Calculated properties

| formula | space group | functional | volume [Å³ per atom] | experimental value |
|---|---|---|---|---|
| hcp Hf | P63/mmc | PBEsol | 21.5 | volume 22.35 Å³/atom (diffraction) |